We ran HSE06 on beryllium orthophosphate in C2/c, No. 15 and found that its calculated direct gap Eg^dir is 8.73 eV and its calculated SOC-corrected band gap is 8.60 eV.
We ran HSE06 on RbRu(HF2)F4 in P1, No. 1 and found that its calculated direct gap Eg^dir is 2.72 eV.
We ran HSE06 on α-PbO2-type magnesium dihydride and found that its calculated direct gap Eg^dir is 4.88 eV and its calculated SOC-corrected band gap is 4.73 eV.
We ran HSE06 on C25H32N2O7 in P1, No. 1 and found that its calculated direct gap Eg^dir is 5.14 eV and its calculated SOC-corrected band gap is 5.14 eV.
We ran HSE06 on Th3Am2O9 in I-4m2, No. 119 and found that its calculated direct gap Eg^dir is 1.96 eV.
When ZnInGaTeSe3 in P1, No. 1 is calculated with HSE06, the calculated direct gap Eg^dir is 1.99 eV, the calculated SOC-corrected band gap is 1.85 eV and the calculated min. direct gap (incl. SOC) is 1.85 eV.
When PbFeF5 in C2/c, No. 15 is calculated with HSE06, the calculated direct gap Eg^dir is 3.92 eV and the calculated SOC-corrected band gap is 3.89 eV.
When Li2ReH9 in Cm, No. 8 is calculated with HSE06, the calculated direct gap Eg^dir is 5.79 eV, the calculated SOC-corrected band gap is 5.61 eV and the calculated min. direct gap (incl. SOC) is 5.71 eV.
We ran HSE06 on Ca3TeS2 in P-3m1, No. 164 and found that its calculated direct gap Eg^dir is 2.94 eV, its calculated SOC-corrected band gap is 1.73 eV and its calculated min. direct gap (incl. SOC) is 2.89 eV.
We ran HSE06 on Ag2RhF8 in C2/m, No. 12 and found that its calculated direct gap Eg^dir is 1.80 eV.
When sodium monosulfide in Pnma, No. 62 is calculated with HSE06, the calculated direct gap Eg^dir is 3.23 eV and the calculated SOC-corrected band gap is 3.22 eV.
When Tl2Ag2ZrSe4 in C2/m, No. 12 is calculated with HSE06, the calculated direct gap Eg^dir is 1.03 eV, the calculated SOC-corrected band gap is 0.87 eV and the calculated min. direct gap (incl. SOC) is 1.00 eV.
When LiBaP in P63/mmc, No. 194 is calculated with HSE06, the calculated direct gap Eg^dir is 1.68 eV and the calculated SOC-corrected band gap is 1.66 eV.
When Li6HO(PO4) in F-43m, No. 216 is calculated with HSE06, the calculated direct gap Eg^dir is 5.95 eV and the calculated SOC-corrected band gap is 5.78 eV.
When LiMnVF6 in P321, No. 150 is calculated with HSE06, the calculated direct gap Eg^dir is 3.70 eV.
We ran r²SCAN on ThV4O12 in I41/acd, No. 142 and found that its calculated direct gap Eg^dir is 3.12 eV and its calculated SOC-corrected band gap is 3.11 eV.
We ran HSE06 on Fr2RbEuCl6 in R-3m, No. 166 and found that its calculated direct gap Eg^dir is 2.80 eV.
We ran r2SCAN+U on CuPd2O5 in C2/c, No. 15 and found that its calculated direct gap Eg^dir is 0.60 eV.
We ran HSE06 on CrTcO4Cl in P-1, No. 2 and found that its calculated direct gap Eg^dir is 1.89 eV.
When C20H32CoN6O12 in P-1, No. 2 is calculated with HSE06, the calculated direct gap Eg^dir is 2.84 eV.
We ran r²SCAN on Gd6NpO12 in R-3 and found that its calculated direct gap Eg^dir is 2.24 eV and its calculated SOC-corrected band gap is 1.87 eV.
We ran HSE06 on Mg2Rh3O8 in C2/m, No. 12 and found that its calculated direct gap Eg^dir is 0.81 eV.
When CdGaF5·7H2O in P-1, No. 2 is calculated with HSE06, the calculated direct gap Eg^dir is 6.64 eV and the calculated SOC-corrected band gap is 6.64 eV.
When monoclinic GeP in C2/m is calculated with GW (G0W0 from r2SCAN), the calculated direct gap Eg^dir is 1.41 eV, the quasi-particle pole strength at the valence band top is 0.77, the Z factor at the conduction band edge is 0.78, the calculated SOC-corrected band gap is 1.21 eV and the calculated min. direct gap (incl. SOC) is 1.41 eV. Measurements on GeP (C2/m) find a band gap of 0.9 eV.